With HSE06, we obtain for a sheet of NaAlP2Se6 a computed widest band gap in the vicinity of the Fermi level of 3.158 eV and a computed E<sub>LUMO</sub> − E<sub>HOMO</sub> of 3.158 eV.

Calculations on substitutional Sb on the Co site (SbCo) in melilite Sr<sub>2</sub>CoGe<sub>2</sub>O<sub>7</sub> (1/4 substitution) with PBEsol yield an average bond length at the dopant site (4 nearest neighbors) of 2.071 Å and a ΔV/V (per-atom volumes) of 0.864 %.

Calculations on vanadium telluride (VTe<sub>4</sub>) [No. 66] with PBEsol yield a computed E<sub>LUMO</sub> − E<sub>HOMO</sub> of 0.000 eV.

With r2SCAN+D3(BJ)-ATM, we obtain for neutral interstitial F (F<sub>i</sub>) in CsClF<sub>6</sub> [No. 148] (24-site supercell) a net μ<sub>spin</sub> per cell of 1 μ_B and a maximum site-projected spin moment of 0.499 μ_B.

Calculations on β-silver gallium oxide with r2SCAN yield a volume of 13.6 Å³ per atom. In the lab, it shows a volume of 13.59 Å³/atom (293 K, diffraction).

Calculations on a neutral Se vacancy (site 2 of 3) in CdHgSSe [P3m1] (36-atom cell, from the pure elements) with SevenNet-l3i5 (machine-learned potential) yield a ΔE<sub>f</sub> of 1.45 eV.

With LDA, we obtain for a (10-10) surface slab of cesium bromide (approx. thickness 13 Å, K instead of the outermost Cs) an EA of 1.51 eV.

Calculations on substitutional W on the Sn site (WSn) in chalcopyrite cadmium tin phosphide (1/8 substitution) with r2SCAN yield an energy of substitution of 1.52 eV.

Calculations on the (10-10) surface of barium titanium manganese selenide (Ba<sub>2</sub>TiMnSe<sub>6</sub>) [No. 164] (12.0 Å slab) with PBEsol (remark: not the ground state) yield a workfunction of 4.08 eV.

With HSEsol, we obtain for a (110) surface slab of cadmium tin antimonide (CdSnSb<sub>2</sub>) (approx. thickness 14 Å, As instead of the outermost Sb) a computed lowest direct bandgap of 0.948 eV.

With PET-MAD-S 1.6 (machine-learned potential), we obtain for In2Al8N8SbAs [P-4] a VRH shear modulus G of 79.71 GPa, a Young's modulus (Voigt–Reuss–Hill average) of 203.2 GPa, a Γ-point frequency of the computational cell's topmost phonon branch of 698.9 cm-1, an excess enthalpy over a mechanical mixture of I-4 InAl<sub>4</sub>N<sub>4</sub>As and I-4 InAl<sub>4</sub>N<sub>4</sub>Sb of 7.333 meV/atom, a Poisson's ratio (Hill) of 0.275 and a polycrystalline longitudinal elastic wave velocity v<sub>l</sub> of 7.479 km/s.

With MACE-MPA-0 (machine-learned potential), we obtain for the (10-10) surface of tantalum niobium nitride (TaNbN) [No. 164] (10.7 Å slab) a γ<sub>surf</sub> of 2.39 J m-2.

With BEEF-vdW, we obtain for substitutional Sb on the Sn site (SbSn) in In<sub>3</sub>Sn intermetallic [No. 139] (1/8 substitution) (remark: doubtful) a N(E) within ~0.4 eV of E<sub>F</sub> of 0.421 states/eV per atom.

Calculations on the (001) surface of cesium ytterbium iodide (CsYbI<sub>3</sub>) [No. 62] (8.3 Å slab) with HSEsol (remark: 4f levels left out) yield an ionization potential of 6.95 eV.

Calculations on a 2D slab of Sn<sub>3</sub>S<sub>4</sub>Se<sub>2</sub> [No. 146] (3L) with HSE06+D3 yield a mean nearest-neighbour distance of 2.587 Å, a z<sub>max</sub> − z<sub>min</sub> of the atomic positions of 15.48 Å and an average interlayer distance d of 6.224 Å.

With r2SCAN, we obtain for substitutional Ir on the Nb site (IrNb) (6-fold site) in Dion–Jacobson phase CsSr<sub>2</sub>Nb<sub>3</sub>O<sub>10</sub> (1/6 substitution) (remark: doubtful) an energy of substitution of 7.69 eV.